1. Nb4C3Hf (No. 194), +1.5% (0001) biaxial strain: RPBE density of states N(E) averaged over approximately EF ± 0.4 eV 0.583 states/eV per atom
2. δ-Ni2Si: r2SCAN meta-GGA density of states N(E) averaged over approximately EF ± 0.4 eV 0.383 states/eV per atom
3. Ga4Hg4SSe7 (No. 156): PBE+D3(BJ) density of states N(E) averaged over approximately EF ± 0.4 eV 0.457 states/eV per atom
4. CoIr (No. 166), -2.4% (0001) biaxial strain: SCAN density of states N(E) averaged over approximately EF ± 0.4 eV 1.019 states/eV per atom, maximum atom-resolved spin moment 1.802 Bohr magnetons
5. filled skutterudite CaOs4Sb12 (Im-3): r2SCAN+D3(BJ) (remark: doubtful) density of states N(E) averaged over approximately EF ± 0.4 eV 0.507 states/eV per atom
6. C14 VBe2: DFT (PBEsol) (remark: doubtful) density of states N(E) averaged over approximately EF ± 0.4 eV 0.691 states/eV per atom
7. Pb2CGe (No. 8): r2SCAN meta-GGA density of states N(E) averaged over approximately EF ± 0.4 eV 0.315 states/eV per atom
8. MoSnInYS8 (No. 119), constrained to the YInGeMoS8 lattice: DFT (PBEsol) (remark: doubtful) density of states N(E) averaged over approximately EF ± 0.4 eV 0.178 states/eV per atom
9. NiPt2Co6Fe5 (No. 99): optB88-vdW density of states N(E) averaged over approximately EF ± 0.4 eV 0.916 states/eV per atom, spin polarization near EF -47.34 %, maximum atom-resolved spin moment 2.690 Bohr magnetons
10. Ta3C2Si (P63/mmc), -1.5% biaxial strain in the (0001) plane: DFT (PBEsol) density of states N(E) averaged over approximately EF ± 0.4 eV 0.410 states/eV per atom, E_strain 5.157 meV per atom, avg. in-plane stress (+ = tension) -5.002 GPa
11. VMnFe4 (P-6m2): r2SCAN meta-GGA (remark: doubtful) density of states N(E) averaged over approximately EF ± 0.4 eV 0.712 states/eV per atom, spin polarization near EF -12.14 %, maximum atom-resolved spin moment 3.499 Bohr magnetons
12. Zn3Ni10Si3 (No. 38), +1.5% (010) biaxial strain: r2SCAN meta-GGA density of states N(E) averaged over approximately EF ± 0.4 eV 0.503 states/eV per atom
13. AgRuO3 (No. 227): r2SCAN meta-GGA density of states N(E) averaged over approximately EF ± 0.4 eV 0.710 states/eV per atom
14. W3TiS7Se (P3m1): DFT (PBEsol) density of states N(E) averaged over approximately EF ± 0.4 eV 0.146 states/eV per atom
15. In3Cu5O4 (P2): PBEsol+D3(BJ) (remark: doubtful) density of states N(E) averaged over approximately EF ± 0.4 eV 0.187 states/eV per atom
16. ScBP2 (No. 38), under an applied pressure of 12 GPa: DFT (PBEsol) density of states N(E) averaged over approximately EF ± 0.4 eV 0.230 states/eV per atom
17. NbTaN2 (No. 43): DFT (PBEsol) density of states N(E) averaged over approximately EF ± 0.4 eV 0.093 states/eV per atom, energy per atom referenced to the Pmm2 atomic arrangement 0.426 meV per atom
18. V2CdSe4 (No. 227): DFT (PBEsol) density of states N(E) averaged over approximately EF ± 0.4 eV 0.829 states/eV per atom, spin polarization near EF 97.57 %, maximum atom-resolved spin moment 1.919 Bohr magnetons
19. Sn2WZrSe4S4 (No. 12), +1.5% (100) biaxial strain: WC (remark: doubtful: the average over energy may be far from the value at the Fermi level itself, and can even change the other way) density of states N(E) averaged over approximately EF ± 0.4 eV 0.431 states/eV per atom
20. MoHf3N4 (No. 31): DFT (PBE) density of states N(E) averaged over approximately EF ± 0.4 eV 0.381 states/eV per atom
21. Cr2FeS4 (No. 227), under uniaxial strain of -1.2% in the [110] direction: DFT (PBEsol) density of states N(E) averaged over approximately EF ± 0.4 eV 0.524 states/eV per atom, spin polarization near EF 77.02 %, maximum atom-resolved spin moment 2.639 Bohr magnetons, E_strain 0.753 meV per atom, σ (uniaxial, tension positive) -1.237 GPa; vs experiment: Cr2FeS4 (Fd-3m): ordered moment = 3.69 μB (for Fe, at 4 K, by neutron diffraction, on a powder)
22. Mo3Ta (No. 123): DFT (PBE) density of states N(E) averaged over approximately EF ± 0.4 eV 0.524 states/eV per atom, energy per atom referenced to the Fm-3m atomic arrangement -10.78 meV per atom
23. In3Ag5Sb4 (No. 25), under +3.6% shear between [001] and [010]: vdW-DF (remark: doubtful) density of states N(E) averaged over approximately EF ± 0.4 eV 0.370 states/eV per atom
24. Pb6C5Ge (P3m1): r2SCAN+rVV10 density of states N(E) averaged over approximately EF ± 0.4 eV 0.206 states/eV per atom
25. TaHf2GeO8 (No. 25): DFT (PBEsol) density of states N(E) averaged over approximately EF ± 0.4 eV 0.176 states/eV per atom
26. SnGe7C4 (No. 8): revPBE density of states N(E) averaged over approximately EF ± 0.4 eV 0.128 states/eV per atom
27. E-phase NiTiSi: WC density of states N(E) averaged over approximately EF ± 0.4 eV 0.528 states/eV per atom
28. MnFe2CoNi8 (P4/mmm): DFT (PBE) density of states N(E) averaged over approximately EF ± 0.4 eV 0.902 states/eV per atom, spin polarization near EF -37.98 %, maximum atom-resolved spin moment 3.144 Bohr magnetons
29. TiZr2HfSi8 (No. 8): r2SCAN meta-GGA density of states N(E) averaged over approximately EF ± 0.4 eV 0.235 states/eV per atom
30. Co3C (No. 62), under uniaxial strain of -3.6% in the [100] direction: DFT (PBEsol) density of states N(E) averaged over approximately EF ± 0.4 eV 1.098 states/eV per atom, spin polarization near EF -47.49 %, maximum atom-resolved spin moment 0.987 Bohr magnetons, σ (uniaxial, tension positive) -12.88 GPa
31. Nb2RbO5 (No. 65): r2SCAN meta-GGA density of states N(E) averaged over approximately EF ± 0.4 eV 0.207 states/eV per atom
32. CdFe5O8 (No. 216), under an applied pressure of 3 GPa: LAK density of states N(E) averaged over approximately EF ± 0.4 eV 0.324 states/eV per atom, spin polarization near EF -47.48 %, maximum atom-resolved spin moment 4.010 Bohr magnetons